Computed values

formula, symmetry, system, functional, remark, result, lab value
B2 AlCo, Pm-3m, -, DFT (r2SCAN), doubtful, ⟨vF⟩ 2.980 10⁵ m/s, -
γ-TiCu, -, at 3 GPa, DFT-PBEsol, -, V/N 13.6 Å³ per atom, TiCu (P4/nmm) at ambient pressure: volume 14.22 Å³/atom (diffraction)
Hg2BrI, I4mm, -, HSE06@PBE, -, calculated minimum vertical band gap 3.096 eV, -
MgZnO2, P3m1, -2.25% biaxial strain in the (0001) plane, DFT-PBEsol, -, E_strained − E_unstrained 8.224 meV/atom; average in-plane stress (tensile positive) -4.909 GPa, -
silver iodide AgI, P6_3mc, initial symmetry P63mc, PBE+D3(BJ), -, V/N 31.1 Å³ per atom, AgI (P6mm): volume 34.45 Å³/atom (diffraction)
sodium manganese oxide Na7Mn5O12, C2, -, PBE+U, -, V/N 11.1 Å³ per atom, -
Sn, Fd-3m, at 8 GPa, PET-MAD-S 1.6 (machine-learned potential), -, V/N 30.8 Å³ per atom, Sn (Fd-3m) at ambient pressure: volume 34.19 Å³/atom (diffraction)
Pt2Pd2GeSi3, Pm, -, DFT (r2SCAN), -, shortest Pt–neighbor distance in the first coordination shell 2.411 Å; longest Pt–X distance (X = first-shell neighbor) 3.041 Å, -
Ti-Ta-Co compound TiTaCo6, P4/mmm, uniaxial strain ∥ [100]: -2%, DFT-PBEsol, -, electronic density of states near the Fermi level (within about 0.2 eV) 1.124 states/eV per atom; E_strained − E_unstrained 3.569 meV/atom; stress along the uniaxial loading direction (positive for tension) -4.890 GPa, -
SnGeC3, R3m, -, MACE-MPA-0 (machine-learned potential), -, lowest zone-center optical phonon frequency (negative if imaginary) 58.26 cm-1, -
Mg-Sc-V compound Mg2ScV, Pmmm, ferromagnetic configuration, PW91, -, electronic density of states near the Fermi level (within about 0.4 eV) 0.940 states/eV per atom; near-EF spin polarization 5.37 %; max. atomic spin moment ms 2.204 Bohr magnetons, -
magnesium cadmium zinc oxide MgCdZnO3, P3m1, "(11-20) biaxial strain, ε = -1%", DFT (r2SCAN), -, E_strained − E_unstrained 2.113 meV/atom; average in-plane stress (tensile positive) -3.048 GPa, -
MgCuPBr, Pmm2, on the lattice of MgCuPI, DFT-PBE, -, average nearest-neighbour interatomic distance 2.413 Å; mean Br-site bond distance (CN = 4) 2.811 Å, -
Mo-Ru compound MoRu11, R32, -, PET-MAD-S 1.6 (machine-learned potential), -, E_form -0.02 eV atom⁻¹, -
MnTe, P63/mmc, +2.25% shear strain between [0001] and [1-100], rSCAN, -, max. atomic spin moment ms 4.013 Bohr magnetons, "unstrained MnTe (NiAs type, P63/mmc): ordered moment 5 μB (for Mn)"
LiAg2AsO4, I-42m, -, SevenNet-l3i5 (machine-learned potential), -, elastic stiffness constant C44 10.82 GPa; ν (Hill average) 0.422; polycrystalline longitudinal sound velocity 3.799 km/s; polycrystalline shear wave velocity 1.397 km/s; Debye temperature from elastic wave velocities 196.3 K, -
PtPdNi2, C2/m, -1% uniaxial strain along [100], BLYP, -, V/N 14.1 Å³ per atom, -
tin zinc oxide SnZnO2, Aem2, -, DFT (LDA), doubtful: it includes the strain energy of another functional's geometry, E_form -1.44 eV atom⁻¹, -
wurtzite CdTe, P63mc, started as wurtzite, Stillinger-Weber (force field), -, VRH shear modulus G 15.35 GPa; Hill Young's modulus EH 38.93 GPa; elastic stiffness constant C11 49.44 GPa; elastic stiffness constant C12 18.43 GPa; elastic stiffness constant C13 16.21 GPa; elastic stiffness constant C33 51.68 GPa, "CdTe (F-43m): shear modulus 13.9 GPa (polycrystal), Young's modulus 38.4 GPa"
niobium vanadium oxide NbVO4, P-6m2, -, PBE+D3(BJ), -, net spin moment 0.01 μ_B/atom, -
Ca4ZnBi, P4mm, -, DFT-PBE, -, lowest zone-center optical phonon frequency (negative if imaginary) -89.85 cm-1, -
ordered WSe1.5Te0.5, P3m1, "P3m1 configuration, 24% heteroatomic pairs", DFT (LDA), -, calculated bandgap 0.79 eV, -
Sc2Ge2O7, C2/c, -, DFT-PBE, -, mean Sc-site bond distance (CN = 5) 2.126 Å, -
CuAu-I-type PdMn, -, -, LDA (VWN), not the ground state, net spin moment 2.20 μ_B/atom, -
Fe2PtNi9, P4/mmm, -, PW91, -, electronic density of states near the Fermi level (within about 0.4 eV) 1.045 states/eV per atom; near-EF spin polarization -50.72 %; max. atomic spin moment ms 2.818 Bohr magnetons, -
ordered Sn0.25Si0.75, R-3m, lattice parameters set to GeSi3 values, PET-OMAD-S (machine-learned potential), -, lowest zone-center optical phonon frequency (negative if imaginary) -115.0 cm-1, -
GaBP2, P-4m2, -, MACE-MPA-0 (machine-learned potential), -, elastic stiffness constant C44 68.04 GPa; ν (Hill average) 0.278; HV (empirical estimate) 7.589 GPa; polycrystalline longitudinal sound velocity 6.558 km/s; polycrystalline shear wave velocity 3.638 km/s; Debye temperature from elastic wave velocities 483.1 K, -
cotunnite-type BaH2, -, -, DFT-PBEsol, -, V/N 17.5 Å³ per atom, volume 18.54 Å³/atom (diffraction)
SnSb2Se2Te2, -, "ultrathin sheet, uniaxial Δa/a0 = +0.8%, with a the shortest lattice vector", DFT-PBE, -, E_strained − E_unstrained 0.253 meV/atom; uniaxial stress (tension positive) 0.616 N/m, -
InGa5N6, Cm, +4.5% biaxial strain in the (001) plane, mBJ, -, calculated bandgap 2.00 eV, -
Ti-Mo-Re compound TiMoRe2, Fm-3m, -, PET-OMat-S (machine-learned potential), -, V/N 15.3 Å³ per atom, -
CoCuTe4, P21/c, -, PET-OMat-S (machine-learned potential), -, E_form -0.11 eV atom⁻¹, -